Computed values

Crystal; Space group; Case; Functional; Remark; Result; measured
CaZnC2O6; R-3; -; DFT-HSE06; -; electron band mass 0.97 m₀; -
Nb2GaSi; #194; -; MS-PBEl; -; density of states N(E) averaged over approximately EF ± 0.2 eV 0.624 states/eV per atom; -
Mg2Cd5S5Se2; #160; -; DFT-HSE06; -; "calculated direct gap Eg,dir 1.366 eV; direction-averaged hole mass mh (harmonic mean) 0.482 m₀"; -
V5Ge3; #193; -2% uniaxial strain parallel to [1-100]; DFT-r2SCAN; doubtful; magnetic moment per atom 0.27 μB/atom; -
Hf3GeN; #63; (100)-plane biaxial strain: -1.6%; DFT-r2SCAN; -; "density of states N(E) averaged over approximately EF ± 0.2 eV 0.376 states/eV per atom; energy relative to the unstrained structure 8.380 meV atom⁻¹; half-trace of the in-plane stress tensor (compression negative) -5.164 GPa"; -
HfZrV6Ge4; #38; (001)-plane biaxial strain: -2.4%; MACE-MPA-0 (machine-learned potential); -; V/N 15.1 A^3/atom; -
TaPd2Cu; #139; -; DFT-HSE06; -; ΔHf -0.41 eV atom⁻¹; -
CoPd2Zn; #99; (001)-plane biaxial strain: +0.75%; DFT-r2SCAN; -; "density of states N(E) averaged over approximately EF ± 0.2 eV 0.538 states/eV per atom; average electron speed at the Fermi level 4.209 10⁵ m/s; spin polarization near the Fermi level -31.68 %; highest spin moment of any atom 1.942 μB; orbital contribution to the magnetic moment of the most magnetic element 0.095 μB; energy relative to the unstrained structure 0.904 meV atom⁻¹"; -
Pd6Au5Cd; P2/m; -; DFT-r2SCAN; -; ΔHf -0.19 eV atom⁻¹; -
TiRhPtCu; Pmmm; at 1.5 GPa; r2SCAN+D3(BJ)-ATM; -; V/N 13.6 A^3/atom; -
HfCo2Ga; Pm-3m; -; DFT-PBEsol; -; "ρ_calc 11.43 g/cm^3; ⟨dNN⟩ 2.543 Å; unit-cell edge length a 5.970 Å"; -
CsCdCoH6; #149; at a pressure of 9 GPa; DFT-HSE06; -; calculated direct gap Eg,dir 4.231 eV; -
Ba3In2Bi4; #12; -; DFT-r2SCAN; -; "unit-cell edge length a 18.01 Å; unit-cell parameter b 4.911 Å; c-axis lattice parameter 8.408 Å; ρ_calc 6.966 g/cm^3; ⟨dNN⟩ 3.203 Å; β angle of the conventional unit cell 108.7 °"; -
AuAlGeSe4; I-4; -; DFT-HSE06; -; ΔHf -0.49 eV atom⁻¹; -
Zn4Mg3Se3Te4; #160; -; PET-MAD-S 1.6 (machine-learned potential); -; bulk modulus K 44 GPa; -
Ta2CrFe; #123; -; RPA@PBEsol; doubtful: it includes the strain energy of another functional's geometry; total energy with respect to the Fm-3m-ordered phase 6.777 meV atom⁻¹; -
Fe3Co2Al3; #160; at a pressure of 12 GPa; PBEsol+DMFT; -; "largest screened d-shell local moment in the paramagnetic phase 2.198 μB; maximum instantaneous local moment of a d shell 2.523 μB"; -
TaNbTe4; R3m; -; SCAN+rVV10; -; V/N 26.4 A^3/atom; -
TiZr3SSe7; P3m1; -; HISS; -; calculated Eg 1.04 eV; -
Fe4CoNi15; #123; -; SevenNet-l3i5 (machine-learned potential); -; "Voigt–Reuss–Hill shear modulus 84.30 GPa; E_Hill 221.3 GPa; C11 264.6 GPa; C12 163.6 GPa; C13 163.4 GPa; C33 259.9 GPa"; -
CoPtNi3Al3; #99; -; DFT-HSE06; -; V/N 11.8 A^3/atom; -
Ba3CaRu2S9; #164; -; DFT-r2SCAN; -; ΔHf -1.24 eV atom⁻¹; -
BaCdAsF; #129; +1.5% uniaxial strain parallel to [001]; DFT-PBEsol; -; V/N 22.9 A^3/atom; -
Ir7Ag; #42; -; PET-OMat-S (machine-learned potential); -; "Voigt–Reuss–Hill shear modulus 108.0 GPa; E_Hill 288.7 GPa; Poisson's ratio (Hill) 0.336; longitudinal sound speed in the polycrystalline material 4.644 km/s; transverse elastic wave velocity in the polycrystal 2.307 km/s; ΘD (elastic) 313.5 K"; -
Ir2VAl; #225; at the lattice parameters of Mn2VAl; DFT-r2SCAN; -; magnetic moment per atom 0.50 μB/atom; -
Ta6Zr6PdPt3; #146; at the lattice parameters of Ta6Nb6PdPt3; OFR2; -; density of states N(E) averaged over approximately EF ± 0.4 eV 0.658 states/eV per atom; -
Ni3Fe; #59; (001)-plane biaxial strain: -3%; SevenNet-0 (machine-learned potential); -; "energy relative to the unstrained structure 16.77 meV atom⁻¹; half-trace of the in-plane stress tensor (compression negative) -8.579 GPa"; -
MgZn5Se6; #146; -; MACE-MPA-0 (machine-learned potential); -; ΔHf -0.81 eV atom⁻¹; -
americium(IV) oxide; #225; -; DFT-r2SCAN; -; V/N 12.9 A^3/atom; volume = 12.95 Å³/atom (diffraction)
HfIrSi; #62; -; vdW-DF2; -; ΔHf -0.85 eV atom⁻¹; -
CsNaZn2P2; #99; -; DFT-PBEsol; -; "direction-averaged hole mass mh (harmonic mean) 0.441 m₀; Voigt–Reuss–Hill shear modulus 12.60 GPa; E_Hill 32.68 GPa; C11 84.96 GPa; C12 10.27 GPa"; -
Sc2Pd4ZnIn; #5; -; DFT-r2SCAN; -; calculated Eg 0.00 eV; -